Simulation summary

cubic Al₄Sb₃P in P4̄3m; PET-OMAD-S (machine-learned potential); V/N 27 Å³ per atom
trigonal RuIrAgCu in P3m1; r2SCAN; average DOS within approximately ±0.2 eV of the Fermi level 0.730 states/eV per atom; average electron speed at the Fermi level 4.915 10⁵ m/s; Hill shear modulus 82.40 GPa; aggregate Young's modulus Y (VRH) 218.1 GPa; C11 404.3 GPa; C12 155.8 GPa
trigonal WMoC in P3m1; r2SCAN; intrinsic resistivity at 300 K 14 μΩ·cm
rock-salt calcium selenide, -1% (001) biaxial strain; GW (G0W0 from PBE); computed minimum direct energy gap 4.563 eV; vs lab value: unstrained CaSe (NaCl type, Fm-3m): smallest direct gap = 4.9 eV (single crystal, 2 K, direct gap at X point)
In in I4/mmm, +3% uniaxial strain along [100], other dimensions held; PBE; average DOS within approximately ±0.2 eV of the Fermi level 0.477 states/eV per atom; average electron speed at the Fermi level 13.83 10⁵ m/s; isotropically averaged Drude plasma energy 9.768 eV; direction-averaged resistivity scaling figure of merit (ρ0λ) 7.665 10⁻¹⁶ Ω m²; uniaxial stress (tension positive) 1.117 GPa; vs lab value: unstrained In (I4/mmm): plasma energy = 10.9 eV (unrestricted Drude plus two-Lorentz fit)
tetragonal zirconium dihydride, 16 GPa; r2SCAN; intrinsic resistivity at 300 K 10 μΩ·cm
trigonal InAlP₂ in P3m1; PBE0@PBE; computed band gap 2.8 eV; vs lab value: Al0.5In0.5P (alloy, F-43m): smallest direct gap = 2.61 eV (film, 6e+17 carriers per cm³, p-type cladding layer in laser structure, photoreflectance)
alpha-molybdenum diboride in P6/mmm, 16 GPa; PET-MAD-S 1.6 (machine-learned potential) (remark: without LO-TO splitting); highest phonon wavenumber at q = 0 (without LO–TO splitting) 913 cm^-1